Task: estimate the hybrid DFT (HSE06) result for InAl$_3$SbAs$_3$ (space group #156) (cell parameters taken from GaAl$_3$SbAs$_3$).
Answer: calculated smallest direct gap 1.213 eV

Q: What does vdW-DF2 give for C (space group #12) ([100] axis strained uniaxially by -1%)?
A: The calculated smallest direct gap is 4.880 eV.
Experiment gives C (Fd-3m) a smallest direct gap of 7.06 eV (extrapolated to 0 K, by spectroscopic ellipsometry, on type IIa diamond, or 7.14 eV by another analysis of the spectra).

Q: What does GW (G0W0 from r²SCAN) give for Si$_3$Ge$_5$ (space group #160) (+3% biaxial strain parallel to (0001))?
A: The calculated smallest direct gap is 0.569 eV.

Q: What does GFN1-xTB (tight binding) give for 87R-SiC (space group #160) (+2.4% biaxial strain parallel to (11$\bar{2}$0))?
A: The calculated smallest direct gap is 2.915 eV.
When unstrained SiC (cubic, F-43m) is measured, the smallest direct gap is 6.0 eV (300 K).

Task: estimate the HSE06+D3(BJ) result for SnSe2 (space group R-3m).
Answer: calculated smallest direct gap 1.265 eV
Experiment gives SnSe2 (CdI2 type, P-3m1) a smallest direct gap of 1.62 eV (single crystal, 300 K, forbidden direct transitions, optical absorption edge).

Task: estimate the GW (G0W0 from r²SCAN) result for S (space group #20).
Answer: calculated smallest direct gap 3.121 eV

Task: estimate the hybrid DFT (HSE06) result for Cd$_2$LuSbO$_6$ (space group #12).
Answer: calculated smallest direct gap 3.195 eV and median energy of the optical transitions 10.06 eV

Q: What does DD-r²SCANH give for C3I3N3 (space group R-3c) (at 4.5 GPa)?
A: The calculated smallest direct gap is 3.699 eV.

Q: What does HSE06@PBE give for Li$_2$CN$_2$ (space group #139) (+0.5% biaxial strain parallel to (001))?
A: The calculated smallest direct gap is 4.818 eV.

Q: What does MS2 give for MgCu$_2$SiSSe$_3$ (space group #8)?
A: The calculated smallest direct gap is 1.352 eV.

Q: What does DSH give for InGa$_5$Al$_2$As$_8$ (space group #5) (under 3 GPa pressure)?
A: The calculated smallest direct gap is 1.890 eV.

Task: estimate the DFT-LDA result for Rb2SeI6 (space group Fm-3m).
Answer: calculated smallest direct gap 1.115 eV

Task: estimate the DFT (PBEsol) result for Hf3N4 (space group Pnma).
Answer: calculated smallest direct gap 0.920 eV
In the lab, Hf3N4 (I-43d) shows a band gap of 1.8 eV (at an unstated temperature, by x-ray absorption and emission).

Task: estimate the HSE06+D3(BJ) result for C$_{13}$H$_{12}$N$_2$O$_2$ (space group #2) (under 2 GPa pressure).
Answer: calculated smallest direct gap 3.555 eV

Task: estimate the DD-RSH-CAM result for HfSiO4 (space group F-43m) (-2.4% uniaxial strain along [110]).
Answer: calculated smallest direct gap 9.459 eV

Q: What does HSEsol give for CaZnO2 (space group P21/m) (at 2 GPa)?
A: The calculated smallest direct gap is 4.004 eV.

Q: What does B1WC give for SrMg$_2$P$_2$O$_8$ (space group #148) (cell parameters taken from SrMg$_2$As$_2$O$_8$)?
A: The calculated smallest direct gap is 6.462 eV.

Task: estimate the optPBE-vdW result for SnPb$_3$O$_6$ (space group #146).
Answer: calculated smallest direct gap 1.795 eV

Q: What does hybrid DFT (HSE06) give for Ba2BiSbO6 (space group R-3)?
A: The calculated smallest direct gap is 4.003 eV and the median energy of the optical transitions is 9.061 eV.

Q: What does TASK give for Sr$_2$Ta$_2$O$_7$ (space group #36)?
A: The calculated smallest direct gap is 3.983 eV.
In experiments on Sr2Ta2O7 (Cmcm), the band gap is 4.6 eV (powder).

Q: What does hybrid DFT (HSE06) give for Al$_2$InGa$_5$As$_7$Sb (space group #6) ([001] axis strained uniaxially by -0.5%)?
A: The calculated smallest direct gap is 0.458 eV.

Task: estimate the hybrid DFT (HSE06) result for InSbS$_2$ (space group #160) (+0.75% biaxial strain parallel to (0001)).
Answer: calculated smallest direct gap 0.858 eV and hole mass (harmonic mean over directions) 0.476 m_e

Task: estimate the hybrid DFT (HSE06) result for Mg$_4$S$_2$SeTe (space group #123).
Answer: calculated smallest direct gap 2.512 eV and median energy of the optical transitions 6.516 eV

Task: estimate the LC-ωPBE result for CsGeO6Cl (space group P312).
Answer: calculated smallest direct gap 9.812 eV

Q: What does RS-DDH give for CH8N4O4Te (space group P-1) (-1% biaxial strain in the (100) plane)?
A: The calculated smallest direct gap is 6.187 eV.

Task: estimate the GW (G0W0 from HSE06) result for RuO$_4$ (space group #121).
Answer: calculated smallest direct gap 6.155 eV

Q: What does hybrid DFT (HSE06) give for Ba$_3$SrSn$_2$O$_8$ (space group #38)?
A: The calculated smallest direct gap is 4.473 eV.

Q: What does hybrid DFT (HSE06) give for BaSr$_2$AlO$_4$F (space group #140)?
A: The calculated smallest direct gap is 6.205 eV and the hole mass (harmonic mean over directions) is 1.814 m_e.

Task: estimate the DFT (PBEsol) result for Zn4SSeTe2 (space group I-42m).
Answer: calculated smallest direct gap 0.951 eV

Task: estimate the MS1 result for ZrSnPtSe$_6$ (space group #156).
Answer: calculated smallest direct gap 1.046 eV

Task: estimate the AM05 result for Rb$_3$K$_2$LiAs$_2$ (space group #166).
Answer: calculated smallest direct gap 0.690 eV

Task: estimate the HSE06+D3 result for C$_6$H$_8$N$_8$O$_8$ (space group #12).
Answer: calculated smallest direct gap 2.131 eV and hole mass (harmonic mean over directions) 1.316 m_e